DFT results

[GGA-PBEsol] Ni3Pt3Co (Imm2), (010) face, 5.4 Å film: total magnetic moment per atom = 0.7 Bohr magnetons per atom
[HSE] RhIrW, film with its surfaces parallel to the (010) planes, about 9 Å thick (on the ordered crystal's own axes), with Co for the outermost Ir: total magnetic moment per atom = 0.4 Bohr magnetons per atom
[GGA-PBEsol] Al6CoLa (P4/mmm), Zn at the Al position (5-fold site), 1 in 24: density of states N(E) averaged over approximately EF ± 0.4 eV = 0.408 states/eV per atom
[r2SCAN+SOC] Y8S7 (I4/mmm), neutral Y vacancy (site 3 of 3), 30-atom cell, S-rich (remark: doubtful: it includes the strain energy of another functional's geometry): formation energy E_f = -2.6 eV
[optB86b-vdW] GaPtGe (F-43m), (110) face, 4.2 Å film (remark: doubtful): E_vac − EF = 4.8 eV
[r2SCAN+rVV10] Fe4Nb5Si4 (I4/m), neutral Fe-on-Si antisite, 26-atom cell: density of states N(E) averaged over approximately EF ± 0.4 eV = 0.638 states/eV per atom, spin polarization near EF = -7.09 %, net spin magnetisation per cell = 19.75 Bohr magnetons, largest local spin magnetic moment μ_spin = 2.487 Bohr magnetons
[r²SCAN] Pt3NiRh4Ge4 (P-43m): cell volume per atom = 16 A^3/atom
[TM] CuLaCaTe3 (P2_1/m) (remark: doubtful: it includes the strain energy of another functional's geometry): formation energy = -1.2 eV atom⁻¹
[GGA-PBEsol] UPtGe (Imm2): cell volume per atom = 19 A^3/atom; vs lab value: volume 19.36 Å³/atom (diffraction)
[PET-OMat-S+D3(BJ) (machine-learned potential)] Al5InP2As4 (P1), neutral In-on-Al antisite (site 4 of 5), 24-atom cell, from the pure elements: formation energy E_f = 0.6 eV
[GGA-PBEsol] In3Hg2Ag3Te4Se4 (P2): formation energy = -0.3 eV atom⁻¹
[MACE-MPA-0 (machine-learned potential)] PtVHf2 (P4/mmm), (110) face, 9.2 Å film: γ_surf = 1.7 J/m2
[LAK] ScKSe2 (P-3m1), (10-10) face, 13.6 Å film: ionization potential (IP) = 5.3 eV
[BEEF-vdW] ordered Sr0.5Ca2.5Zn2 (P4/mmm), (110) face, 10.4 Å film: E_vac − EF = 3.1 eV
[optB86b-vdW] Ga6AsSb5 (R3), Pb at the Ga position (site 4 of 4), 1 in 12 (remark: doubtful: it includes the strain energy of another functional's geometry): substitution energy = 1.2 eV
[r2SCAN+SOC] Ga3AuBa2Ge4 (P-4m2), neutral Ga vacancy (5-fold site), 30-atom cell, from the pure elements (remark: doubtful: it includes the strain energy of another functional's geometry): formation energy E_f = 1.1 eV
[HSE] AgRuY2C (P4/mmm), N at the C position, 1 in 6: density of states N(E) averaged over approximately EF ± 0.4 eV = 0.349 states/eV per atom
[BLYP] Cu2AsCl (P3m1), (11-20) surface, 8.3 Å film (remark: doubtful): density of states N(E) averaged over approximately EF ± 0.2 eV = 0.467 states/eV per atom
[GGA-PBEsol] Ti2LaBa2O7 (I4/mmm), neutral O vacancy (site 2 of 3), 24-atom cell: density of states N(E) averaged over approximately EF ± 0.4 eV = 0.320 states/eV per atom
[PET-OMat-S (machine-learned potential)] Ir8FeMnTa6 (Immm): bulk modulus B0 = 237 GPa
[HSE] In2Au3Pd (C2/m), (100) face, 5.9 Å film: calculated VBM–CBM gap = 0.0 eV
[r2SCAN+SOC] Pt7Ag6 (R-3m), (10-11) surface, 4.5 Å film: E_vac − EF = 4.8 eV
[r²SCAN] NbRhNi2 (Pmmn), (001) surface, 13.8 Å film: density of states N(E) averaged over approximately EF ± 0.2 eV = 0.642 states/eV per atom
[GGA-PBEsol] CuSc3O (Cmcm), (110) face, 6.3 Å film: E_vac − EF = 2.9 eV